{"compound": "Na2FeNbO6", "space_group": "P21/c", "method": "GGA-PBE", "ρ [g/cc]": 4.44, "E_hull (compound itself excluded from the hull) [meV per atom]": 91, "cohesive energy [eV/atom]": 5.12, "Fermi-level density of states [per eV per atom]": 0.05}
{"compound": "VMoO4F2", "space_group": "P21/m", "method": "r2SCAN+rVV10", "remark": "the magnetic order is undecided", "net magnetization [Bohr magnetons per atom]": 0.00}
{"compound": "Zr2Te", "space_group": "P63/mmc", "method": "r²SCAN", "net magnetization [Bohr magnetons per atom]": 0.00}
{"compound": "CsKVF7", "space_group": "P21/m", "method": "r2SCAN+U", "average potential for lithium uptake down to 1.5 V [V]": 3.22, "capacity for lithium uptake on discharge to 1.5 V [mAh/g]": 264, "volume change on Li uptake down to 1.5 V [%]": -2}
{"compound": "GdAlO3 perovskite", "space_group": "Pnma", "method": "r2SCAN+rVV10", "net magnetization [Bohr magnetons per atom]": 0.00}
{"compound": "KSbS2", "space_group": "C2/c", "method": "r2SCAN+rVV10", "net magnetization [Bohr magnetons per atom]": 0.00}
{"compound": "KLiGeF6", "space_group": "F-43m", "method": "r²SCAN", "net magnetization [Bohr magnetons per atom]": 0.00}
{"compound": "Rb2PdSb2", "space_group": "Cmcm", "system": "no spin", "method": "r2SCAN+rVV10", "mean atomic volume [Å³/atom]": 34.7}
{"compound": "Li9BN4", "space_group": "C2/m", "method": "r²SCAN", "heat of formation [eV/atom]": -0.63}
{"compound": "Ti2WRu4Si", "space_group": "P4/mmm", "method": "r²SCAN", "rigidity modulus [GPa]": 123, "Young's modulus [GPa]": 321}
{"compound": "TlTaS3", "space_group": "P63mc", "method": "r²SCAN", "mean atomic volume [Å³/atom]": 25.3, "expt.": "TlTaS3 (Pnma): volume 22.97 Å³/atom (diffraction)"}
{"compound": "Sr2OI3", "space_group": "I4/m", "method": "r2SCAN+rVV10", "mean atomic volume [Å³/atom]": 35.2}
{"compound": "K2VBr4F2", "space_group": "I4/mmm", "method": "r2SCAN+U", "largest local moment [μB]": 0.75, "magnetisation μ_0M [T]": 0.00, "energy change from FM to the most stable non-FM ordering [meV per magnetic atom]": -1}
{"compound": "CsNbI4Cl2", "space_group": "C2", "method": "DD-r2SCANH with spin-orbit coupling", "DD-r²SCANH direct–fundamental gap difference E_g,dir − E_g [eV]": 0.07}
{"compound": "ZrIrP", "space_group": "P63mc", "method": "r²SCAN", "mean atomic volume [Å³/atom]": 16.8}
{"compound": "Mg2MoO4Cl2", "space_group": "Amm2", "method": "GGA-PBE", "calculated band gap [eV]": 4.15}